Computed values

PBEsol run on YIn2N3 in Immm (remark: doubtful) finished: static dielectric constant = 42.9
PBEsol run on Ta-Mn-Fe compound TaMnFe in Amm2 finished: a = 7.829 Å, b-axis length = 4.711 Å, c-axis length = 8.118 Å, theoretical density = 12.94 g/cc, average nearest-neighbor distance ⟨d_NN⟩ = 2.451 Å, shortest Mn–X distance (X in the first shell) = 2.271 Å
PBE run on YScSb4 (yttrium scandium antimonide) in Amm2, -2.4% biaxial strain in the (100) plane finished: a = 4.612 Å, b-axis length = 4.210 Å, c-axis length = 16.11 Å, theoretical density = 6.591 g/cc, average nearest-neighbor distance ⟨d_NN⟩ = 3.106 Å, shortest Sc–X distance (X in the first shell) = 3.107 Å
SevenNet-l3i5 (machine-learned potential) run on YInP2 in P4/mmm finished: incompressibility = 79 GPa
PET-OMAD-S (machine-learned potential) run on Ir-Ag-Cd-Sn compound IrAgCdSn in P21 (remark: without LO-TO splitting) finished: highest phonon wavenumber at q = 0 (without LO–TO splitting) = 237 cm⁻¹
PBEsol run on β-mercuric sulfide, on the lattice of CdS finished: incompressibility = 73 GPa; vs experiment: unstrained HgS (cinnabar, P3121): bulk modulus = 19.4 GPa (powder, compressibility data)
PBEsol run on PbPN3 in Amm2 finished: atomic volume = 14.8 Å³ per atom
LDA run on HfO8SiTi2 in Pm, -1.5% uniaxial strain along [010] (remark: doubtful: the differences between the cells may be largely numerical noise or rounding) finished: hole effective mass m_h* harmonically averaged over directions = 1.876 m_e